r2SCAN predicts that 14H-carborundum (biaxial ε∥ = +1%, (10-10) plane) has an atomic volume of 10.5 Å³/atom. As measured, unstrained SiC (P3m1) has a volume of 10.35 Å³/atom (diffraction). PBE+D3 gives Au2 In1 Sb3 (Imm2) a D(E) averaged from about 0.2 eV below to about 0.2 eV above EF of 0.437 states/eV per atom. PBE predicts that iron palladium (R-3m) (biaxial ε∥ = -1%, (10-10) plane) has a strain perpendicular to the (10-10) plane of 0.965 %. SevenNet-l3i5 (machine-learned potential) gives ordered Sr0.5Ca0.5FeO3 (P4/mmm) an atomic volume of 11.6 Å³/atom. mBJ predicts that SnGeSi2O8 (Immm) has an electron effective mass m* of 0.37 m_e. PET-OMAD-S (machine-learned potential) predicts that palladium monoselenide (P63/mmc) (uniaxial strain ε = -1% along [0001]) has an atomic volume of 17.7 Å³/atom. In the lab, unstrained PdSe (P42/mbc) shows a volume of 19.50 Å³/atom (153 K, diffraction). LDA gives Ga2 Ge2 Te5 (P-3m1) (remark: doubtful: it includes the strain energy of another functional's geometry) an E_f of -0.12 eV/atom. PET-OMat-S (machine-learned potential) gives Au1 Mn2 Ni1 Sb2 (P-62m) a lowest zone-centre optic mode frequency (negative when imaginary) of -42.76 cm-1. PBE gives Br1 Cl2 Na3 (I4/mmm) (+3% (110) biaxial strain, out-of-plane dimension fixed) an E(ε) − E(0) of 5.498 meV atom⁻¹ and a mean in-plane normal stress in the tension-positive convention of 1.321 GPa. PBEsol predicts that ordered In0.5Al0.5As0.5Sb0.5 (P3m1) (uniaxial strain ε = -0.5% along [11-20]) has an atomic volume of 28.4 Å³/atom. PBEsol gives La1 Mn2 O6 Sc1 (P-3m1) (cell parameters taken from LuScMn2O6) a total magnetic moment per atom of 0.77 μB/atom. MACE-MPA-0 (machine-learned potential) predicts that Ag1 C1 Li1 O3 (Pm) has an atomic volume of 12.8 Å³/atom.